Simulation summary

According to HSE06 hybrid DFT, a vanadium dopant on a Si site (site 1 of 2) in ZnMgSi2O6 (R3) (1/8 substitution) has a calculated energy gap between occupied and unoccupied states of 3.257 eV, a total magnetic moment per cell of 1 μB and a maximum local spin moment of 0.798 μB. According to HSE06 hybrid DFT, Co substituting for Mn in H2MnO2 (C2/m) (1 in 6) has a calculated energy gap between occupied and unoccupied states of 3.051 eV, a total magnetic moment per cell of 2 μB and a maximum local spin moment of 4.601 μB. According to DFT (PBEsol), Al_Sn in SnGeTe2 (Cm) (1/9 substitution) has a calculated energy gap between occupied and unoccupied states of 0.000 eV. At the rev-vdW-DF2 level, Pb2SSe (P4/mmm) shows a calculated energy gap between occupied and unoccupied states of 0.056 eV. According to HSE06@PBE, S_F in α-gallium fluoride (16.7% S doping) has a calculated energy gap between occupied and unoccupied states of 2.208 eV, a total magnetic moment per cell of 1 μB and a maximum local spin moment of 0.489 μB. At the GFN1-xTB (tight binding) level, Ga_Si (site 2 of 3) in Ge7Si3 (Cm) (1/9 substitution) shows a calculated energy gap between occupied and unoccupied states of 0.000 eV. According to HSE06 hybrid DFT, Se_Br in cubic cesium hexabromostannate (4.17% Se doping) has a calculated energy gap between occupied and unoccupied states of 1.325 eV, a total magnetic moment per cell of 1 μB and a maximum local spin moment of 0.533 μB. According to PBE+D3(BJ), SnMgSTe (R3m) has a calculated energy gap between occupied and unoccupied states of 0.135 eV. According to r2SCAN meta-GGA, a neutral Sn vacancy (site 2 of 2) in SnSi2 (P3m1) (24-atom cell) has a calculated energy gap between occupied and unoccupied states of 0.000 eV. According to DFT-LDA, Sn4S5Se3 (P3m1) has a calculated energy gap between occupied and unoccupied states of 0.166 eV and a calculated largest eigenvalue gap in the neighborhood of the Fermi level of 0.255 eV. As measured, SnS1.25Se0.75 (alloy, P-3m1) has an optical gap of 1.71 eV (300 K, piezoreflectance). At the DFT-LDA level, I_S in a sheet of TiS2 (titanium disulfide) (1/24 substitution) shows a calculated energy gap between occupied and unoccupied states of 0.000 eV. At the DFT (PBE) level, C substituting for Ge in Ge2Si5 (Imma) (25% C) shows a calculated energy gap between occupied and unoccupied states of 0.000 eV. According to rev-vdW-DF2, tellurium-I has a calculated energy gap between occupied and unoccupied states of 0.189 eV. At the PBE+D4 level, Hg_Ga (site 3 of 4) in Ga4Te2SeS (P3m1) (25% Hg doping) shows a calculated energy gap between occupied and unoccupied states of 0.000 eV. According to PBE+D3(BJ), Bi_Te (3-fold site) in rhombohedral antimony(III) telluride (doped with 16.7% bismuth and biaxially strained by +3% in the (0001) plane) has a calculated energy gap between occupied and unoccupied states of 0.000 eV. At the HSE06 hybrid DFT level, C_N (site 1 of 5) in In2Sc2YN5 (Imm2) (1/15 substitution) shows a calculated energy gap between occupied and unoccupied states of 0.691 eV, a total magnetic moment per cell of 1 μB and a maximum local spin moment of 0.504 μB. At the DFT-LDA level, BiSi15 (P-1) (close dopant pair) shows a calculated energy gap between occupied and unoccupied states of 0.000 eV. At the PBE0@PBE level, V_Cl[0] in cubic Ca3PCl3 (supercell size: 28 atoms) shows a calculated energy gap between occupied and unoccupied states of 1.863 eV and a maximum local spin moment of 0.022 μB. At the HSE06@PBE level, K3SbSe4 (potassium tetraselenoantimonate) (R3c) shows a calculated energy gap between occupied and unoccupied states of 2.342 eV. According to optB88-vdW, Ni_Co (next to 6 Co, 1 Ge and 6 Si) in Co4GeSi3 (R3) (1/16 substitution) has a calculated energy gap between occupied and unoccupied states of 0.000 eV. At the PBE0@PBE level, Au_Zn in ZnCl2 (zinc chloride) (I-42d) (1/10 substitution) shows a calculated energy gap between occupied and unoccupied states of 2.241 eV, a total magnetic moment per cell of 1 μB and a maximum local spin moment of 0.417 μB. According to DFT-LDA, SnGeSi6 (P-42m) has a calculated energy gap between occupied and unoccupied states of 0.138 eV. At the vdW-DF level, As_Se in ZrHfS2Se2 (P-3m1) (1/8 substitution) shows a calculated energy gap between occupied and unoccupied states of 0.000 eV. At the MS2 level, Bi_Se (site 2 of 4) in MoWSe4 (P-3m1) (12.5% Bi doping) shows a calculated energy gap between occupied and unoccupied states of 0.000 eV. At the LDA (VWN) level, PbAu2 (Fd-3m) shows a calculated energy gap between occupied and unoccupied states of 0.000 eV. According to HSEsol, V_W[0] in MoWS2Se2 (P-6m2) (supercell size: 24 atoms) (remark: doubtful: the step to a band edge, which was taken from another method's bands, may not hold here) has a calculated energy gap between occupied and unoccupied states of 0.200 eV. At the optB88-vdW level, Br_Te (site 3 of 5) in Sb4STe5 (P1) (1/15 substitution) shows a calculated energy gap between occupied and unoccupied states of 0.000 eV. According to DFT (PBEsol), Sb_Ge in GeSi7 (P3m1) (1/4 substitution) has a calculated energy gap between occupied and unoccupied states of 0.000 eV. At the HSE06 hybrid DFT level, N_S in LaSO (Cmce) (25% N doping) shows a calculated energy gap between occupied and unoccupied states of 0.814 eV and a maximum local spin moment of 0.424 μB. At the r2SCAN meta-GGA level, W_S[0] in 2H-tungsten disulfide (P63/mmc) (supercell size: 24 atoms) shows a calculated energy gap between occupied and unoccupied states of 0.000 eV. At the DFT (PBEsol) level, In2AsSb (P3m1) shows a calculated energy gap between occupied and unoccupied states of 0.000 eV. According to DFT (PBEsol), Cl_Se (next to 3 Li) in CuNa2LiSe2 (P-6m2) (5.56% Cl doping) has a calculated energy gap between occupied and unoccupied states of 0.000 eV.